First-principles data

SevenNet-0 (machine-learned potential) gives rhombohedral InGa$_2$AlO$_6$ in R3, rhombohedral (+0.5% uniaxial strain along [0001]) an atomic volume of 10.4 A^3/atom.
GGA-PBE gives monoclinic WMn$_3$Co$_4$P$_4$ in Pm, monoclinic a shortest Co–neighbor distance in the first coordination shell of 2.189 angstrom and a longest Co bond length in the first coordination shell of 2.733 angstrom.
rigid-ion Morse (force field) gives monoclinic Mg$_5$ZnO$_6$ in P2/m, monoclinic (-3.6% uniaxial strain along [001], other dimensions held) a strain-induced change in total energy of 12.43 meV per atom and a uniaxial stress (+ tensile, − compressive) of -11.93 GPa.
r²SCAN predicts that rhombohedral In$_3$BP$_2$As$_2$ in R3m, rhombohedral has an elastic stiffness coefficient c$_{33}$ of 160.0 GPa, an elastic stiffness coefficient c$_{44}$ of 30.35 GPa, a Poisson's ratio from the Hill-averaged bulk and shear moduli of 0.307, an empirical-model Hv of 4.676 GPa, an isotropic aggregate V$_P$ of 4.712 km s⁻¹ and a S-wave velocity of the polycrystalline material of 2.487 km s⁻¹.
In experiments on Mg0.25Zn0.75O (alloy, wurtzite, P63mc), the band gap is 3.8 eV (film, 300 K, optical absorption). DFT-LDA predicts that tetragonal ordered Mg$_{0.25}$Zn$_{0.75}$O in I$\bar{4}$2m, tetragonal has a theoretical direct gap E$_g$,dir of 1.218 eV.
rVV10 gives hexagonal Ga$_2$NP in P$\bar{6}$m2, hexagonal (remark: without LO-TO splitting) a highest-frequency Γ mode without LO–TO splitting of 566 cm-1.
GGA-PBEsol gives rhombohedral Mg$_2$SnGeO$_6$ in R3, rhombohedral (+1.6% uniaxial strain along [1-100]) (remark: doubtful) a directional harmonic mean hole mass ⟨1/m$_h$*⟩⁻¹ of 1.899 m_e.
PBE+U predicts that orthorhombic KLaCrO$_4$ in Cmme, orthorhombic has a magnetic moment per atom of 0.00 Bohr magnetons per atom.
DFT-LDA predicts that rhombohedral HfZr$_2$WF$_{12}$ in R$\bar{3}$m, rhombohedral (+0.75% uniaxial strain along [1-100]) has a c-axis lattice parameter of 23.84 angstrom, a density of 4.886 g/cm3, an average nearest-neighbor distance of 2.016 angstrom, a shortest W–neighbor distance in the first coordination shell of 2.017 angstrom, a longest W bond length in the first coordination shell of 2.021 angstrom and a ⟨ε$_⊥$⟩ of -0.406 %.
DFT-LDA predicts that ZrTiN2 in P-6m2 (+1.5% biaxial strain in the (0001) plane) has a density of electronic states g(E) within roughly 0.2 eV on either side of the Fermi level of 0.248 states/eV per atom, a strain-induced change in total energy of 9.010 meV per atom and an average in-plane stress (tensile positive) of 9.422 GPa.
GGA-PBE predicts that monoclinic Pt$_7$NiGe$_4$Si$_4$ in Pm, monoclinic (+0.5% biaxial strain in the (001) plane) has an atomic volume of 15.8 A^3/atom.
GGA-PBEsol predicts that tetragonal SrPbGe$_2$O$_6$ in P4/mmm, tetragonal (+0.75% uniaxial strain along [001]) has an atomic volume of 11.2 A^3/atom.